Computed values

According to r2SCAN, ZrTi2Ru3 intermetallic (P4/mmm) has a lattice constant a of 3.128 Å, a lattice constant c of 9.432 Å, a density of 8.819 g/cm³ and a mean distance to the nearest neighbour of 2.694 Å.
At the GW (G0W0 from r2SCAN) level, strontium titanium nitride (SrTiN2) (R-3m) (using the SrHfN2 cell parameters) shows a computed band gap of 0.57 eV. In experiments on unstrained SrTiN2 (P4/nmm), the band gap is 1.63 eV (polycrystal, optical absorption edge).